DFT results

According to GGA-PBEsol, PtPdSe₂S₂ (space group P2₁/c) has a cell length a of 5.669 angstrom, a lattice parameter b of 7.999 angstrom, a c lattice constant of 5.533 angstrom, a density ρ of 6.930 g/cm3, a mean nearest-neighbor separation of 2.284 angstrom and a lattice parameter β (conventional cell) of 90.66 °.
At the GGA-PBE level, Mo₂CoS₄ (space group C2/m) shows a cell length a of 12.39 angstrom, a lattice parameter b of 3.201 angstrom, a c lattice constant of 5.920 angstrom, a density ρ of 5.904 g/cm3, a mean nearest-neighbor separation of 2.332 angstrom and a lattice parameter β (conventional cell) of 114.8 °. In experiments on it, a = 13.091, b = 3.277, c = 5.897 Å (diffraction, on the paper's own axes).
At the r²SCAN level, β-Fe₂PO₅ (space group I4₁/amd) (at 2.5 GPa) shows a cell length a of 5.322 angstrom, a c lattice constant of 12.40 angstrom, a density ρ of 4.209 g/cm3, a mean nearest-neighbor separation of 1.719 angstrom, a min. O–1NN distance of 1.525 angstrom and a longest O bond length in the first coordination shell of 2.043 angstrom. Experimentally, Fe2PO5 (α, Pnma) at ambient pressure has a density of 4.039 g/cm³ (single crystal). Experimentally, Fe2PO5 (β, I41/amd) at ambient pressure has a = 5.336, c = 12.457 Å.
According to GGA-PBE, ordered CuCl₀.₅I₀.₅ (space group Pmc2₁) has a cell length a of 4.118 angstrom, a lattice parameter b of 6.990 angstrom, a c lattice constant of 6.720 angstrom, a density ρ of 4.969 g/cm3 and a mean nearest-neighbor separation of 2.439 angstrom.
At the r²SCAN level, SnSi4Ge5 (space group Cm) shows a cell length a of 13.24 angstrom, a lattice parameter b of 3.997 angstrom, a c lattice constant of 9.793 angstrom, a density ρ of 4.369 g/cm3, a mean nearest-neighbor separation of 2.417 angstrom and a lattice parameter β (conventional cell) of 119.4 °.
According to GGA-PBEsol, a freestanding sheet of arsenic (+2% uniaxial strain in its plane, at right angles to a shortest lattice vector) has a cell length a of 3.699 angstrom, a lattice parameter b of 4.452 angstrom, a mean nearest-neighbor separation of 2.457 angstrom, an out-of-plane distance between the outermost atoms of 2.396 angstrom, a min. As–1NN distance of 2.457 angstrom and a longest As bond length in the first coordination shell of 2.501 angstrom.
At the GGA-PBEsol level, InCuO (space group Cmme) shows a cell length a of 5.944 angstrom, a lattice parameter b of 8.503 angstrom, a c lattice constant of 4.041 angstrom, a density ρ of 6.320 g/cm3 and a mean nearest-neighbor separation of 1.992 angstrom.
According to r²SCAN, a freestanding sheet of In₆Se₅S (+1% uniaxial strain along a shortest lattice vector) has a cell length a of 4.052 angstrom, a lattice parameter b of 20.76 angstrom, a mean nearest-neighbor separation of 2.621 angstrom, an out-of-plane distance between the outermost atoms of 5.357 angstrom, a min. In–1NN distance of 2.537 angstrom and a longest In bond length in the first coordination shell of 2.799 angstrom.